{"formula": "BaSnZr2O6", "sg": "P4/mmm", "case": "at 8 GPa", "xc": "GLLB-SC", "computed minimum direct band gap [eV]": 5.222}
{"formula": "Ca1 N1 Sb1 Zn2", "sg": "Pmmm", "case": "under 4.5 GPa pressure", "xc": "GGA-PBEsol", "volume [A^3/atom]": 16.5}
{"formula": "Al1 Ga1 Te3", "sg": "C2/m", "xc": "SevenNet-0 (machine-learned potential)", "bulk modulus B0 [GPa]": 35}
{"formula": "rock-salt LiCl", "xc": "r²SCAN", "melting temperature [K]": 839.8, "measured": "melting point = 883 K (α)"}
{"formula": "half-Heusler ScPtSb", "xc": "GGA-PBE", "computed minimum direct band gap [eV]": 0.694}
{"formula": "C3 O8 Sn1", "sg": "C2", "xc": "r²SCAN", "volume [A^3/atom]": 9.3}
{"formula": "cubic HfO₂", "sg": "Fm-3m", "xc": "PET-MAD-S 1.6 (machine-learned potential)", "volume [A^3/atom]": 10.8, "measured": "volume = 11.15 Å³/atom (diffraction)"}
{"formula": "Mo1 Ru1", "sg": "P-6m2", "xc": "DFT-LDA", "mean density of states in a window of roughly ±0.2 eV centred on EF [states/eV per atom]": 0.898, "mean carrier speed at the Fermi energy [10⁵ m/s]": 5.106}
{"formula": "O6 Ru1 Sr2 Ti1", "sg": "P4/mmm", "case": "under biaxial strain of +0.75% in the (001) plane", "xc": "PET-OMAD-S (machine-learned potential)", "volume [A^3/atom]": 11.9}
{"formula": "Pb3Sn2Se2Te3", "sg": "I4mm", "xc": "PET-MAD-S 1.6 (machine-learned potential)", "E_f [eV/atom]": -0.46}
{"formula": "B1 TiC", "xc": "PW91", "mean density of states in a window of roughly ±0.4 eV centred on EF [states/eV per atom]": 0.163}
{"formula": "Al1 In1 N2", "sg": "P4/mmm", "xc": "GGA-PBE", "C33 [GPa]": 305.6, "C44 [GPa]": 168.8}
{"formula": "As2 Ge2 Te5", "sg": "P-3m1", "case": "under 3 GPa pressure", "xc": "HSE", "computed minimum direct band gap [eV]": 0.254}
{"formula": "SiGeO4", "sg": "P-421m", "xc": "GGA-PBEsol", "volume [A^3/atom]": 8.7}
{"formula": "Ga4 In4 S1 Se7", "sg": "Pm", "case": "+2.4% strain along [010], no Poisson relaxation", "xc": "r²SCAN+D3(BJ)", "computed energy gap [eV]": 0.75}
{"formula": "Ir1 Rh1", "sg": "P4/mmm", "case": "under biaxial strain of -1.5% in the (001) plane", "xc": "PET-OMAD-S (machine-learned potential)", "remark": "without LO-TO splitting", "maximum zone-center phonon frequency (no LO-TO splitting) [cm⁻¹]": 207}
{"formula": "B2 Co1 Fe1", "sg": "I-4m2", "xc": "GGA-PBE", "E_f [eV/atom]": -0.36}
{"formula": "bct Sn", "sg": "I4/mmm", "case": "-3.6% strain along [100], no Poisson relaxation", "xc": "AM05", "mean density of states in a window of roughly ±0.2 eV centred on EF [states/eV per atom]": 0.521, "mean carrier speed at the Fermi energy [10⁵ m/s]": 15.67, "uniaxial normal stress (compression negative) [GPa]": -2.691}
{"formula": "Al3 As3 Ga1 In2 Sb3", "sg": "Cm", "xc": "SevenNet-l3i5 (machine-learned potential)", "shear modulus (VRH average) [GPa]": 20.70, "VRH-averaged elastic modulus E [GPa]": 54.64, "ν_VRH": 0.320, "HV (empirical estimate) [GPa]": 3.125, "polycrystalline longitudinal sound velocity [km/s]": 4.074, "transverse wave speed cT in a polycrystalline solid [km/s]": 2.095}
{"formula": "Al3 Ni1 Pt1", "sg": "P3m1", "case": "uniaxial strain ∥ [1-100]: +0.8%", "xc": "MACE-MPA-0 (machine-learned potential)", "volume [A^3/atom]": 15.2}
{"formula": "WMo2", "sg": "P-3m1", "case": "+0.5% biaxial strain in the (0001) plane", "xc": "PET-MAD-S 1.6 (machine-learned potential)", "volume [A^3/atom]": 16.0}
{"formula": "Ni2 Pd1 Si4 Ti1", "sg": "Pm", "case": "(001) biaxial strain, ε∥ = -3%, ε⊥ = 0", "xc": "DFT-LDA", "mean density of states in a window of roughly ±0.2 eV centred on EF [states/eV per atom]": 0.535, "energy difference ΔE with respect to the unstrained lattice [meV/atom]": 27.82, "mean in-plane stress (negative in compression) [GPa]": -12.02}
{"formula": "Ge1 O6 Zr2", "sg": "Immm", "case": "in the unit cell of Zr₂NbO₆", "xc": "GGA-PBEsol", "mean NN distance [angstrom]": 2.136, "⟨dNN⟩ (Ge site, 8-fold coordination) [angstrom]": 2.126}
{"formula": "Nb1 S1 Se1", "sg": "P6₃mc", "xc": "DFT-LDA", "mean density of states in a window of roughly ±0.2 eV centred on EF [states/eV per atom]": 0.894}
{"formula": "Fe1 Mn1 Pd1", "sg": "Fmm2", "xc": "MACE-MPA-0 (machine-learned potential)", "volume [A^3/atom]": 13.8}
{"formula": "Co2 Ni1 Si6", "sg": "Immm", "xc": "GGA-PBE", "mean density of states in a window of roughly ±0.2 eV centred on EF [states/eV per atom]": 0.234}
{"formula": "B6 Y1", "sg": "Pm-3m", "case": "under biaxial strain of +2.25% in the (111) plane", "xc": "GGA-PBEsol", "volume [A^3/atom]": 9.8}
{"formula": "Mg6 O12 Te1 W1", "sg": "R-3", "xc": "GGA-PBEsol", "E_f [eV/atom]": -2.43}
{"formula": "NaCoO2", "sg": "Pmmn", "xc": "LDA+U", "remark": "doubtful", "maximum spin magnetic moment on a single atom [μB]": 1.863}
{"formula": "Ba3 O9 Ti2 Zr1", "sg": "P4/mmm", "case": "under biaxial strain of -1.2% in the (001) plane", "xc": "GGA-PBEsol", "effective mass of electrons [m₀]": 0.62}
{"formula": "O4 Ru1 V1", "sg": "Cmmm", "xc": "LAK", "mean density of states in a window of roughly ±0.2 eV centred on EF [states/eV per atom]": 0.512}
{"formula": "3C-SiC", "xc": "revPBE", "computed energy gap [eV]": 1.38, "measured": "band gap = 2.3 eV"}